According to PBEsol+DMFT, V5S4 (I4/m, tetragonal) has a largest screened d-shell local moment in the paramagnetic phase of 0.219 μ_B, a highest instantaneous on-site magnetic moment of the d electrons of 1.856 μ_B and a mass enhancement factor of 1.308. At the r2SCAN+D3(BJ) level, C2HCl5 (Pnma, orthorhombic) (at a pressure of 1.5 GPa) shows a length of lattice vector a of 10.10 Å, a b-axis length of 10.16 Å, a lattice parameter c of 5.936 Å, a ρ of 2.207 g/cm3 and a mean nearest-neighbor separation of 1.568 Å. According to DFT (r2SCAN), Li2CdPbO4 (Imma) (Imma order with 62% unlike pairs) has a ρ of 7.269 g/cm3, a mean nearest-neighbor separation of 2.186 Å, a length of lattice vector a of 6.319 Å, a b-axis length of 9.196 Å and a lattice parameter c of 6.251 Å. According to r2SCAN+rVV10, osmium tetraphosphide (C2221, orthorhombic) has a ΔHf of -0.4 eV/atom. At the PET-OMAD-S (machine-learned potential) level, ordered CoPTe0.625Se0.375 (P1, triclinic) (-3% biaxial strain parallel to (001), zero out-of-plane strain) shows an energy relative to the unstrained structure of 33.95 meV/atom and a direction-averaged in-plane stress σip (positive for tension) of -12.49 GPa. At the DFT (LDA) level, ordered Ge0.6Sn0.4S0.6Se1.4 (P3m1, trigonal) shows a calculated bandgap energy of 0.0 eV. At the PET-OMat-S (machine-learned potential) level, Ta2W3Sn (Cmmm) shows a min. optical phonon freq. at Γ (imag. as negative) of 55.40 1/cm. According to DFT (r2SCAN), ordered Nb2.5Ta0.5W2 (P4/mmm, tetragonal) (remark: doubtful) has a G_Hill of 60.51 GPa, a Hill Young's modulus EH of 166.7 GPa, an elastic modulus C44 of 45.60 GPa, a VRH Poisson's ratio of 0.378, a polycrystalline longitudinal sound velocity of 4.787 km/s and a vt (polycrystal) of 2.122 km/s. At the DFT (r2SCAN) level, CdIrNiGa (F-43m) (remark: without LO-TO splitting) shows a highest Γ-point phonon frequency of 203 1/cm. At the SCAN+rVV10 level, CaSiN2 (I-42d) shows a volume per atom of 12 Å³/atom. In the lab, CaSiN2 (Pbca) shows a volume of 12.11 Å³/atom (150 K, diffraction). According to PET-OMat-S (machine-learned potential), Fe2In3 (P-3m1, trigonal) (biaxially strained by +2% in the (0001) plane) has a volume per atom of 20 Å³/atom. At the DFT-PBEsol level, rhombohedral double perovskite Ba2BiSbO6 (remark: doubtful: the cell is unstable against strain in DFT) shows an elastic modulus C11 of -26.62 GPa, an elastic modulus C12 of 337.1 GPa, an elastic modulus C13 of 91.66 GPa, an elastic modulus C33 of 186.1 GPa and an elastic modulus C44 of -217.3 GPa. According to PBEsol+D3, CuBi2S3F (P21/m, monoclinic) has a ΔHf of -0.8 eV/atom. According to HISS, C8H9NOS (P-1, triclinic) has a CBM effective mass of 3.50 m_e. According to PET-OMat-S (machine-learned potential), dicobalt boride (I4/mcm, tetragonal) (biaxially strained by +2.4% in the (001) plane) has a volume per atom of 9 Å³/atom. Experiment gives unstrained Co2B (I4/mcm) a volume of 8.85 Å³/atom (diffraction). At the DFT-PBEsol level, PbSrZr2O6 (P4/mmm) (at 6 GPa) shows a volume per atom of 14 Å³/atom. According to rev-vdW-DF2, high-temperature La2WO6 (biaxially strained by -2.25% in the (001) plane) has a CBM effective mass of 1.39 m_e. At the PET-OMat-S (machine-learned potential) level, LaPt2SbAs (P4/nmm, tetragonal) shows a min. optical phonon freq. at Γ (imag. as negative) of -47.39 1/cm. At the r2SCAN+D3(BJ) level, C6H3I3 (P212121, orthorhombic) (remark: doubtful) shows an orientationally averaged effective hole mass (harmonic average) of 1.625 m_e. According to HISS, TaW3Cu2 (Cmmm) (+3% uniaxial strain along [010]) has a volume per atom of 15 Å³/atom. According to PBEsol+DMFT, Hf4NbN4 (I4/m) (at 20 GPa) has a largest screened d-shell local moment in the paramagnetic phase of 0.100 μ_B, a highest instantaneous on-site magnetic moment of the d electrons of 1.652 μ_B and a mass enhancement factor of 1.042. At the DFT (r2SCAN) level, BaSrHgSn (F-43m, cubic) shows a length of lattice vector a of 8.255 Å, a ρ of 6.425 g/cm3 and a mean nearest-neighbor separation of 3.575 Å. According to DFT-PBEsol, Pb5S2Se2Te (R3m) has a ΔHf of -0.5 eV/atom. At the hybrid DFT (HSE06) level, In2GaAs3 (P-4m2, tetragonal) shows a ΔHf of -0.4 eV/atom.